DFT results

crystal & symmetry & case & observed & functional & remark & result \\
\hline
zinc-blende CuI & - & geometry: r2SCAN-rVV10 & band gap = 2.95 eV (298 K) & DD-RSH-CAM with spin-orbit coupling & - & theoretical least direct gap 3.61 eV \\
EuZn2P2 & P-3m1 & - & a = 4.078, c = 6.983 Å (15 K, powder XRD) & r²SCAN0 & - & lattice constant a 4.075 Å; lattice constant c 7.018 Å \\
rhombohedral AgO$_3$Ta & R3c, no. 161 & at the r²SCAN equilibrium geometry & - & LC-ωPBE & - & theoretical band gap 8.75 eV \\
rock-salt CeS & - & - & - & vdW-DF2 & in its own antiferromagnetic order & net moment 0.00 μB/atom \\